DFT results

Q: What does rigid-ion Morse (force field) give for orthorhombic TiZnMnO₄ in #74 (-1.5% uniaxial strain along [001])?
A: The volume is 11.2 Å³/atom.

Task: estimate the GGA-PBE result for rhombohedral AlGaO₃ in #161 (-2% uniaxial strain along [0001]).
Answer: volume 9.3 Å³/atom

Q: What does DFT-LDA give for K5CuSb2 in R-3m (+1.2% biaxial strain in the (0001) plane)?
A: The volume is 33.5 Å³/atom.

Task: estimate the RPBE result for trigonal PbSi₅Ge₆ in #156 (+2% uniaxial strain along [0001]).
Answer: volume 25.0 Å³/atom

Task: estimate the PBE+D3(BJ) result for monoclinic Mo₄SSe₇ in #6.
Answer: volume 19.4 Å³/atom

Q: What does MACE-MPA-0 (machine-learned potential) give for TaNbC2 in R-3m (+0.75% uniaxial strain along [0001])?
A: The volume is 11.4 Å³/atom.

Q: What does DFT-LDA give for orthorhombic NiCoFe in #44 (+3% uniaxial strain along [010])?
A: The volume is 10.3 Å³/atom.

Q: What does r²SCAN give for rock-salt potassium bromide (at 2 GPa)?
A: The volume is 32.7 Å³/atom.
As measured, KBr (Fm-3m) at ambient pressure has a volume of 35.94 Å³/atom (diffraction).